Computed values

Q: What does PBE give for Tl2Pb2CuO6 [I4/mmm]?
A: The mass per unit volume is 9.547 g/cc, the mean nearest-neighbor separation is 2.117 Å, the lattice parameter a is 3.831 Å, the cell parameter along the c axis is 23.29 Å and the average distance from the Pb site to its 13 nearest neighbors is 2.920 Å.

Task: estimate the r2SCAN result for Cs5NaSe3 [P-62m].
Answer: mass per unit volume 3.700 g/cc, mean nearest-neighbor separation 3.264 Å, lattice parameter a 9.634 Å, cell parameter along the c axis 5.160 Å and average distance from the Cs site to its first coordination shell 3.708 Å

Task: estimate the PBEsol result for tetragonal TaSiAs [P4/nmm].
Answer: mass per unit volume 9.917 g/cc, mean nearest-neighbor separation 2.596 Å, lattice parameter a 3.480 Å, cell parameter along the c axis 7.853 Å and average distance from the Ta site to its 9 nearest neighbors 2.679 Å
In the lab, it shows a = 3.499, c = 7.857 Å (diffraction).

Task: estimate the PBEsol result for tetragonal HfTi$_3$O$_8$ [P$\bar{4}$m2].
Answer: mass per unit volume 6.258 g/cc, mean nearest-neighbor separation 1.934 Å, lattice parameter a 3.418 Å, cell parameter along the c axis 10.22 Å and average distance from the Ti site to its 4 nearest neighbors 1.919 Å